r²SCAN run on MoNbTe4, 2D sheet finished: E_vac − EF = 5.09 eV
PET-OMat-S+D3(BJ) (machine-learned potential) run on monoclinic Sb4STe5 (space group Pm) finished: enthalpy of formation = -0.15 eV atom⁻¹
PET-OMAD-S (machine-learned potential) run on trigonal SnO2 (space group P3121) finished: volume per atom = 16.5 Å³ per atom [measured: SnO2 (P42/mnm): volume = 11.91 Å³/atom (diffraction)]
GGA-PBEsol run on KH2PO3Te (space group Cm) finished: a = 6.662 angstrom, unit-cell parameter b = 6.381 angstrom, unit-cell parameter c = 6.430 angstrom, ρ = 3.162 g/cc, ⟨dNN⟩ = 1.568 angstrom, conventional unit cell angle β = 107.9 degrees